First-principles data

HSE06@PBE predicts that γ-Y2Si2O7 ((001)-plane biaxial strain: -2.25%) has a calculated direct gap Eg,dir of 6.977 eV. LDA predicts that GeSe (P63mc) (at 2 GPa) has a V/N of 26.5 Å³/atom. When GeSe (Pnma) at ambient pressure is measured, the volume is 22.91 Å³/atom (diffraction). PBEsol predicts that monoclinic ordered Sc0.5Al0.5N (C2/m) (+1.6% (010) biaxial strain, out-of-plane dimension fixed) has a mean nearest-neighbor separation of 2.109 Å, a shortest N–X distance (X in the first shell) of 2.061 Å and a maximum first-shell N–neighbour separation r_max of 2.288 Å. PBE gives rhombohedral CsNaPb2F6 (R3) an elastic modulus C13 of 25.24 GPa, an elastic modulus C33 of 37.80 GPa, an elastic modulus C44 of 15.13 GPa, a ν_VRH of 0.351, a speed of sound (longitudinal, polycrystalline) of 2.933 km/s and an isotropic aggregate VS of 1.407 km/s. PBEsol predicts that cubic Ca2HfZrO6 (Fm-3m) (in the Sr2HfZrO6 lattice) has a calculated direct gap Eg,dir of 3.396 eV. PBEsol predicts that cubic Hf3MoC4 (Pm-3m) has a ΔEf of -0.74 eV per atom. PBE gives rhombohedral Zn2HfSnO6 (R3) an a-axis length of 5.333 Å, a lattice constant c of 14.37 Å, a density ρ of 7.371 g/cm³ and a mean nearest-neighbor separation of 2.018 Å. r2SCAN gives orthorhombic BaSrZrTiO6 (Pmm2) ((001)-plane biaxial strain: +1.5%) (remark: doubtful) a shortest O–X distance (X in the first shell) of 1.813 Å. PBE predicts that tetragonal Na2HgO2 (I4/mmm) ((001)-plane biaxial strain: +2.4%) has a calculated direct gap Eg,dir of 1.861 eV. SCAN gives cubic Ga4C (P-43m) (under 4 GPa) a DOS near EF (about ±0.2 eV) of 0.296 states/eV per atom. optB86b-vdW predicts that TiCrN2 (P4/mmm) has a DOS near EF (about ±0.2 eV) of 0.379 states/eV per atom, a Fermi-surface average of vF of 5.028 10⁵ m/s, a spin polarisation near the Fermi level of -4.26 % and a maximum site-projected spin moment of 2.286 μB. LAK predicts that B2 HfRu (Pm-3m) has a ΔEf of -0.95 eV per atom. As measured, it has a formation enthalpy of -0.951 eV per atom (by calorimetry).